First-principles data

DFT-PBEsol predicts that ZrCo7 intermetallic (space group P-6m2) (lattice parameters set to TiCo7 values) has a polycrystalline shear wave velocity of 3.104 km s⁻¹ and a Debye temperature derived from elastic moduli of 470.3 K.
Stillinger-Weber (force field) gives Zn4S2SeTe (space group Ama2) a polycrystalline shear wave velocity of 2.729 km s⁻¹ and a Debye temperature derived from elastic moduli of 320.2 K.
DFT-PBEsol gives FrLiHgTe2 (francium lithium mercury telluride) (space group I-4m2) a polycrystalline shear wave velocity of 1.340 km s⁻¹ and a Debye temperature derived from elastic moduli of 137.9 K.
DFT-PBEsol gives Ni4Ag5Cu (space group P4/mmm) a polycrystalline shear wave velocity of 2.236 km s⁻¹ and a Debye temperature derived from elastic moduli of 314.0 K.
DFT-PBEsol predicts that Al8N7As (space group Fmm2) has a polycrystalline shear wave velocity of 5.285 km s⁻¹ and a Debye temperature derived from elastic moduli of 772.5 K.
DFT-PBEsol gives Ga2AlN2P (space group Imm2) a polycrystalline shear wave velocity of 4.158 km s⁻¹ and a Debye temperature derived from elastic moduli of 575.5 K.
DFT-PBEsol gives Mo4IrCoSi2 (molybdenum iridium cobalt silicide) (space group P-4m2) a polycrystalline shear wave velocity of 2.446 km s⁻¹ and a Debye temperature derived from elastic moduli of 344.1 K.
PET-OMat-S (machine-learned potential) gives Mg2CdZnS4 (magnesium cadmium zinc sulfide) (space group P1) a polycrystalline shear wave velocity of 2.598 km s⁻¹ and a Debye temperature derived from elastic moduli of 304.8 K.
DFT-PBEsol gives Ta2CrGe3C6 (space group P3m1) a polycrystalline shear wave velocity of 3.349 km s⁻¹ and a Debye temperature derived from elastic moduli of 481.1 K.
PET-OMAD-S (machine-learned potential) gives Li3Y3Pd2PtSi3 (space group Cm) (Cm order) a polycrystalline shear wave velocity of 2.080 km s⁻¹ and a Debye temperature derived from elastic moduli of 275.0 K.
DFT-PBEsol gives Ru2Co2Ag intermetallic (space group I4mm) (lattice parameters set to Ru2Co2Cu values) a polycrystalline shear wave velocity of 3.521 km s⁻¹ and a Debye temperature derived from elastic moduli of 516.4 K.
DFT-r2SCAN predicts that Cu2CdSiS3Se (space group Cm) has a polycrystalline shear wave velocity of 2.534 km s⁻¹ and a Debye temperature derived from elastic moduli of 312.3 K.
DFT-PBEsol gives Mn5FeCo4 intermetallic (space group P4/mmm) a polycrystalline shear wave velocity of 3.639 km s⁻¹ and a Debye temperature derived from elastic moduli of 543.4 K.
DFT-r2SCAN predicts that La2YIn3Te6 (lanthanum yttrium indium telluride) (space group C2/m) has a polycrystalline shear wave velocity of 1.780 km s⁻¹ and a Debye temperature derived from elastic moduli of 177.6 K.
DFT-PBEsol predicts that MgTiO3 (magnesium titanium oxide) (space group Cmcm) (lattice parameters set to MgSiO3 values) has a polycrystalline shear wave velocity of 5.184 km s⁻¹ and a Debye temperature derived from elastic moduli of 859.5 K. As measured, unstrained MgTiO3 (R-3) has a Debye temperature of 687 K (from elastic constants, from the density and sound velocities measured by Liebermann). As measured, unstrained MgTiO3 (ilmenite structure, R-3) has a transverse speed of sound of 4.49 km/s (polycrystal).
MACE-MPA-0 (machine-learned potential) gives Cs2Ca2PAs (space group I-4m2) a polycrystalline shear wave velocity of 1.746 km s⁻¹ and a Debye temperature derived from elastic moduli of 176.5 K.
PET-OMat-S (machine-learned potential) predicts that PdAu2In6 intermetallic (space group C2/c) has a polycrystalline shear wave velocity of 1.603 km s⁻¹ and a Debye temperature derived from elastic moduli of 185.4 K.
PET-OMAD-S (machine-learned potential) predicts that MgZn2HgSe4 (magnesium zinc mercury selenide) (space group Aem2) has a polycrystalline shear wave velocity of 1.859 km s⁻¹ and a Debye temperature derived from elastic moduli of 213.3 K.
MACE-MPA-0 (machine-learned potential) predicts that HfNbCS (space group P-3m1) has a polycrystalline shear wave velocity of 3.438 km s⁻¹ and a Debye temperature derived from elastic moduli of 468.4 K.
DFT-PBEsol gives YCo intermetallic (space group Cmcm) a polycrystalline shear wave velocity of 2.200 km s⁻¹ and a Debye temperature derived from elastic moduli of 274.0 K.
DFT-r2SCAN gives Hf3Mn4Al (space group R-3m) a polycrystalline shear wave velocity of 2.345 km s⁻¹ and a Debye temperature derived from elastic moduli of 310.3 K.
DFT-r2SCAN predicts that UCu2P2O10 (space group C2/m) has a polycrystalline shear wave velocity of 2.662 km s⁻¹ and a Debye temperature derived from elastic moduli of 376.9 K.
PET-OMat-S (machine-learned potential) gives Sr4Pd2Au intermetallic (space group R3m) (R3m-type order, 75% pairs of dissimilar atoms) a polycrystalline shear wave velocity of 1.548 km s⁻¹ and a Debye temperature derived from elastic moduli of 163.9 K.
SevenNet-l3i5 (machine-learned potential) gives Cd2Ge2PBi2As (space group P1) (P1-type order, 50% pairs of dissimilar atoms) a polycrystalline shear wave velocity of 1.147 km s⁻¹ and a Debye temperature derived from elastic moduli of 124.4 K.
DFT-PBEsol predicts that CsBH2F2 (space group P1) has a polycrystalline shear wave velocity of 1.397 km s⁻¹ and a Debye temperature derived from elastic moduli of 180.5 K.
MACE-MPA-0 (machine-learned potential) predicts that Cu2FeAlO4 (copper iron aluminum oxide) (space group P-31m) has a polycrystalline shear wave velocity of 3.310 km s⁻¹ and a Debye temperature derived from elastic moduli of 491.2 K.
DFT-PBEsol predicts that K2ZnCoH6 (space group P-3m1) has a polycrystalline shear wave velocity of 2.598 km s⁻¹ and a Debye temperature derived from elastic moduli of 367.8 K.
DFT-r2SCAN gives In4AlAs4Sb (space group Imm2) a polycrystalline shear wave velocity of 2.360 km s⁻¹ and a Debye temperature derived from elastic moduli of 256.3 K.
DFT-r2SCAN gives ZrZnInAl intermetallic (space group Pmmm) a polycrystalline shear wave velocity of 3.191 km s⁻¹ and a Debye temperature derived from elastic moduli of 399.3 K.
PET-MAD-S 1.6 (machine-learned potential) gives Cu2ZnGeSe4 (space group Aem2) a polycrystalline shear wave velocity of 2.207 km s⁻¹ and a Debye temperature derived from elastic moduli of 262.9 K. In the lab, Cu2ZnGeSe4 (I-42m) shows a Debye temperature of 260 K (polycrystal, from elastic constants, from ultrasonic pulse-echo speeds of sound).
HISS gives SrPtH4 (space group Immm) a polycrystalline shear wave velocity of 1.715 km s⁻¹ and a Debye temperature derived from elastic moduli of 247.0 K.
DFT-r2SCAN gives Sr4Bi2S (strontium bismuth sulfide) (space group I4/mmm) a polycrystalline shear wave velocity of 2.028 km s⁻¹ and a Debye temperature derived from elastic moduli of 199.3 K.